1. YZr3N4 (Pm-3m): isotropic Eliashberg theory in r2SCAN isotropic Eliashberg T_c 8.6 K
2. zinc-blende Ge0.5Si0.5: HSE06 hybrid DFT calculated min. direct gap 2.50 eV, calculated E_g^SOC 1.04 eV, density ρ 3.91 g cm⁻³, E_hull (compound itself excluded from the hull) 18 meV/atom; vs measured: Ge0.5Si0.5 (alloy, amorphous): optical gap 1.45 eV (film, hydrogenated a-Si,Ge:H, about 50 at.% Ge, glow discharge, Tauc plot)
3. W18O49 (P2/m): r2SCAN meta-GGA volume 13.2 Å³/atom; vs measured: volume 13.13 Å³/atom (diffraction)
4. Mg2NiTa2O8 (C2/c), (20-1) slab: r2SCAN+U specific surface energy 1.33 J m⁻²
5. barium cadmium niobate (Ba3CdNb2O9) (P-3c1), temperature: 300: HSE06 hybrid DFT phonon thermal conductivity along c at 300 K from Boltzmann transport calculations with the HSE06 hybrid functional 1.43 W/(m·K)
6. Ho2CoC (P2_1/m): r2SCAN meta-GGA (remark: 4f moments left out) maximum atomic magnetic moment μ_max 1.50 Bohr magnetons, μ_0M_s 0.00 T, magnitude of the spin polarisation P at the Fermi energy 0.00 %, energy change from FM to the most stable non-FM ordering -7 meV per magnetic atom
7. Sc2Cu5Ga3 (R-3m): r2SCAN, harmonic lowest Γ-point optical phonon frequency (r2SCAN, negative if imaginary) 74 cm⁻¹, r2SCAN wavenumber of the highest optical mode at Γ excluding the non-analytical term 244 cm⁻¹, lowest cell-doubling phonon frequency (r2SCAN, negative if imaginary) 38 cm⁻¹, r2SCAN most negative phonon frequency (0 if no imaginary modes) 0 cm⁻¹, highest lattice vibrational frequency from the r2SCAN meta-GGA 265 cm⁻¹, mean vibrational frequency from the r²SCAN functional 159 cm⁻¹
8. SmPdSb2 (P4/nmm), (103) slab: r2SCAN meta-GGA WF 4.16 eV
9. Ba3Mo2O7 (I4/mmm): r2SCAN+U volume 15.0 Å³/atom
10. Ag2SnSeS2 (Cmc21): an optimally tuned hybrid (PBE-based, with a spin-orbit correction) calculated E_g^dir − E_g (optimally tuned hybrid) 0.00 eV
11. Tl3TaS4 (I-43m): HSE06 hybrid DFT calculated VBM–CBM gap 3.27 eV; vs measured: optical gap 2.6 eV (optical transmittance edge)
12. Ba3Zn3(TeO6)(PO4)2 (P321): HSE06 hybrid DFT formation energy per atom -2.31 eV atom⁻¹
13. ThFe4Co (P-6m2), (30-31) surface: r2SCAN meta-GGA specific surface energy 2.04 J m⁻²
14. Lu2CoGe6 (Amm2): r2SCAN meta-GGA compression modulus 94 GPa
15. A15 V3Sb: r2SCAN meta-GGA formation energy per atom -0.28 eV atom⁻¹
16. AgBi3O6 (P2/m), (10-1) slab: r2SCAN meta-GGA (remark: may be polar) specific surface energy 0.70 J m⁻²